L21 AlTiZr₂ / r2SCAN / energy of formation -0.24 eV per atom
V5Se8 (C2/m), (11-1) surface / r2SCAN / adsorption energy of H by r2SCAN 0.29 eV
Y2Si2O7 (P21/m), interstitial H / derived from the study of a defect (r²SCAN, against HSE06's band edges), and from the study of self-trapping (r²SCAN, with the carrier's self-interaction removed) / cost of replacing a hole by a proton -1.08 eV
Zr₂TiN (zirconium titanium nitride) (Immm, no. 71) / r2SCAN / adsorption energy of H by r2SCAN -1.03 eV / adsorption energy of H less that of OH by r2SCAN 1.37 eV
CsAuSnSe₃ (cesium gold tin selenide) (C2/m, no. 12) / HSE06 / calculated band gap 1.86 eV
C54 TiSi2 (Fddd), dilute Zn solute / r2SCAN / heat of solution of Zn on Si's site 1.10 eV / heat of solution of Zn on Si's site at saturation 1.10 eV / change of volume by one atom of Zn on Si's site 3.7 Å³ / binding energy of Zn on Si's site with a vacancy 0.46 eV
Ti3P-type Nb₃Si / r²SCAN+rVV10 / bulk modulus 194 GPa
GaPSZn (Pmm2, no. 25) / r²SCAN+rVV10 / density 4.14 g/cm³ / energy above competing phases 87 meV/atom / cohesive energy 3.49 eV/atom
BaAg₂Te₂ (barium silver telluride) (Pnma, no. 62) / r²SCAN+rVV10 / volume 29.8 Å³ per atom
MoFe₂B₄ (molybdenum iron boride) (Immm, no. 71) / r2SCAN / volume 8.4 Å³ per atom [measured: volume = 8.47 Å³/atom (diffraction)]
NiPdGa intermetallic (Pnma, no. 62) / r²SCAN+rVV10 / net moment 0.00 μB per atom
Zr₃O (zirconium oxide) (R3̄c, no. 167), temperature: 1200 / PET-MAD / difference between the largest and the smallest expansion along the cell's axes, from 300 K to 1200 K, in dynamics under a universal potential 1.5 10⁻⁶/K
half-Heusler NiSbTb / r2SCAN / bulk modulus 99 GPa
NaScHfO₄ (sodium scandium hafnium oxide) (Pmc2₁, no. 26) / r²SCAN+rVV10 / net moment 0.00 μB per atom
ClNZr (R3̄m, no. 166) / HSE06 / calculated band gap 2.74 eV [measured: band gap = 2.5 eV]
ThNi5 (P6/mmm), (11-21) surface / r2SCAN / surface energy 2.08 J/m²
Cd₂AuAlS₄ (cadmium gold aluminum sulfide) (Fmm2, no. 42) / r2SCAN / binding energy of a hydrogen-like acceptor 214.5 meV / orbital radius of a hydrogen-like acceptor 3.8 Å / binding energy of a hydrogen-like donor 45.9 meV / orbital radius of a hydrogen-like donor 16.7 Å / static permittivity that screens a point charge 9.5
VMo intermetallic (Cmmm, no. 65), (131) face / r2SCAN / surface energy 3.16 J/m²
Cs₂Zn₃Te₄ (cesium zinc telluride) (Ibam, no. 72) / r2SCAN / bulk modulus 21 GPa
ZrTa₂₄W₇ intermetallic (Fm3̄m, no. 225), zirconium dissolved at low concentration / r2SCAN / heat of solution of the dopant 0.60 eV / heat of solution of the dopant at saturation 0.60 eV / change of volume by one atom of the dopant 6.6 Å³
LaAl3 (Pm-3m), (221) surface / r2SCAN / work function 3.52 eV
Sc₂CoAgSn₂ intermetallic (P3m1, no. 156) / r²SCAN+rVV10 / volume 19.8 Å³ per atom
Sr₃MoO₆ (strontium molybdenum oxide) (R3̄, no. 148), interstitial iron (Feᵢ) / the study of a defect (r²SCAN, against HSE06's band edges) / defect's formation energy in mid-gap, under the growth that favours it -0.47 eV / interstitial's formation energy in mid-gap, from its element -0.47 eV
MnFe7(AsO4)8 (Pm) / r²SCAN+U / bulk modulus 60 GPa
H₂Mg₄O₅ (P3̄m1, no. 164) / r²SCAN+rVV10 / bulk modulus 104 GPa
KScSe₄ (potassium scandium selenide) (P4/nbm, no. 125), (211) face / r²SCAN+rVV10 / surface energy 0.54 J/m²
K₂SnTe₂ (potassium tin telluride) (Cmc2₁, no. 36), (010) face / r²SCAN+rVV10 / semilocal electron affinity 2.58 eV / semilocal ionisation energy 3.98 eV
Tl₂BeCl₄ (thallium beryllium chloride) (P2₁/m, no. 11) / HSE06 / calculated least direct gap 4.61 eV / calculated band gap with spin-orbit coupling 4.28 eV
Ti₂AlN (titanium aluminum nitride) (P6₃/mmc, no. 194) / r²SCAN+rVV10 / density 4.37 g/cm³ / energy above competing phases -40 meV/atom / cohesive energy 5.92 eV/atom / states at Fermi level 0.46 per eV per atom [measured: density = 4.29 g/cm³ (hexagonal H phase, calculated from lattice parameters)]
TlCaCl₃ (thallium calcium chloride) (Cmcm, no. 63) / HSE06 / calculated least direct gap 5.24 eV
ferroelectric LiNbO₃ / r²SCAN+rVV10, quasi-harmonic to first order / thermal expansion along c at 300 K by r2SCAN 5.6 10⁻⁶/K [measured: linear thermal expansion coefficient = 7.5 10⁻⁶/K (along c, 298 K, linear term of quadratic fit about 25 C)]
O₁₂Sc₆Te (R3̄, no. 148) / HSE06 / least vertical distance from the electrons' band to the next, near its edge, in HSE06, up to 5 eV 0.93 eV